DFT results

DFT (PBEsol) gives CdZn$_{2}$S$_{3}$ (I$\bar{4}$m2, no. 119) (+3% biaxial strain parallel to (001)) (remark: without LO-TO splitting) a highest phonon wavenumber at q = 0 (without LO–TO splitting) of 302 cm⁻¹.

TPSS predicts that Sr$_{2}$LuPO$_{6}$ (Fm$\bar{3}$m, no. 225) (input structure in space group R$\bar{3}$) has an energy difference ΔE with respect to the Fm$\bar{3}$m phase of 0.00 meV/atom.

AM05 gives B2 NiAl (Pm-3m) an electronic density of states near the Fermi level (within about 0.4 eV) of 0.441 states/eV per atom.

r2SCAN meta-GGA predicts that ordered Ga$_{0.5}$Al$_{0.5}$N (P4/mmm, no. 123) (uniaxially strained by +1.5% along [100]) (remark: without LO-TO splitting) has a highest phonon wavenumber at q = 0 (without LO–TO splitting) of 685 cm⁻¹.

SOGGA gives Co3PtSi8 (Pm-3m) (remark: doubtful) a CoSi$_{2}$–PtSi$_{2}$ mixing energy (Fm$\bar{3}$m endmembers as reference) of 4.443 meV/atom.

DFT-LDA gives CaIn$_{3}$ (Pm$\bar{3}$m, no. 221) a compression modulus of 46 GPa.

PET-MAD-S 1.6 (machine-learned potential) gives Mo$_{2}$CuGa (Pmmm, no. 47) (remark: without LO-TO splitting) a highest phonon wavenumber at q = 0 (without LO–TO splitting) of 228 cm⁻¹.

r2SCAN meta-GGA predicts that Al$_{4}$N$_{2}$PSb (Cm, no. 8) has a ΔH$_{f}$ of -0.5 eV per atom.

r²SCAN+rVV10 gives W$_{2}$NiB$_{2}$ (Immm, no. 71) an electronic density of states near the Fermi level (within about 0.2 eV) of 0.287 states/eV per atom.

DFT (PBEsol) predicts that K$_{2}$SCl$_{6}$ (Fm$\bar{3}$m, no. 225) has a static k value of 10.

HSE06 hybrid DFT gives CuAuSn (I4/mmm, no. 139) (+1.5% biaxial strain in (001), no Poisson relaxation) an electronic density of states near the Fermi level (within about 0.2 eV) of 0.256 states/eV per atom, an E$_{strain}$ of 5.307 meV/atom and a ⟨σ$_{∥}$⟩ (tension positive) of 2.930 GPa.

DFT (PBEsol) gives TaAgNi$_{2}$ (I4/mmm, no. 139) a θ$_{D}$ from the mean sound velocity of 282.3 K.

r2SCAN meta-GGA gives Nb$_{2}$PtCu (I4/mmm, no. 139) a ΔH$_{f}$ of -0.3 eV per atom.

HSE06 hybrid DFT gives HfPb$_{2}$ (P2$_{1}$/m, no. 11) a volume of 25 Å3/atom.

r²SCAN+rVV10 predicts that graphite (carbon) (P6$_{3}$/mmc, no. 194) (input structure in space group P63/mmc) (remark: without LO-TO splitting) has a highest phonon wavenumber at q = 0 (without LO–TO splitting) of 1602 cm⁻¹. When it is measured, the highest zone-centre phonon is 1588 cm⁻¹ (graphite, E1u infrared-active mode, infrared spectroscopy).

r²SCAN+rVV10 gives MgRhNiIn (F-43m) a ΔH$_{f}$ of -0.4 eV per atom.

PET-MAD-S 1.6 (machine-learned potential) gives Lu$_{2}$CrO$_{6}$ (I$\bar{4}$2m, no. 121) (cell parameters taken from Lu$_{2}$MoO$_{6}$) (remark: without LO-TO splitting) a highest phonon wavenumber at q = 0 (without LO–TO splitting) of 917 cm⁻¹.

vdW-DF3-opt2 predicts that PdSe$_{2}$ (palladium diselenide) (P2$_{1}$/c, no. 14) (at 2 GPa) (remark: without LO-TO splitting) has a highest phonon wavenumber at q = 0 (without LO–TO splitting) of 224 cm⁻¹. Experiment gives PdSe2 (orthorhombic puckered pentagonal layered, Pbca) at ambient pressure a highest zone-centre phonon of 271.5 cm⁻¹ (300 K, Raman).

WC gives MgPd$_{2}$Al (P4/mmm, no. 123) an electronic density of states near the Fermi level (within about 0.4 eV) of 0.367 states/eV per atom.

optB86b-vdW gives Ir$_{4}$CuAl$_{3}$ (P4/mmm, no. 123) a ΔH$_{f}$ of -0.7 eV per atom.

PBEsol+D3 predicts that RbLiTeCl6 (P312) (remark: doubtful: it relaxed to a cell whose proportions differ from the given one's by over 8%; without LO-TO splitting) has a highest phonon wavenumber at q = 0 (without LO–TO splitting) of 332 cm⁻¹.

DFT (PBEsol) predicts that MgHgZnSe3 (P3m1) (-3% biaxial strain in the (11-20) plane) has a wavenumber of the lowest-lying optical phonon at the Brillouin zone centre (negative if imaginary) of 23.11 cm⁻¹.

DFT (PBEsol) predicts that LaAgIn$_{5}$ (P4/mmm, no. 123) has an electronic density of states near the Fermi level (within about 0.4 eV) of 0.434 states/eV per atom.

r2SCAN meta-GGA predicts that Y$_{2}$Cu$_{2}$Sn (P2/m, no. 10) has a volume of 21 Å3/atom.